Ca3La3(BO3)5 (P63mc): theory against experiment

Volume: calculated: r²SCAN0 11.64 Å³/atom; r2SCAN meta-GGA 11.78 Å³/atom | experiment: 11.84 Å³/atom (diffraction); 11.81 Å³/atom (diffraction); 11.81 Å³/atom (293 K, diffraction)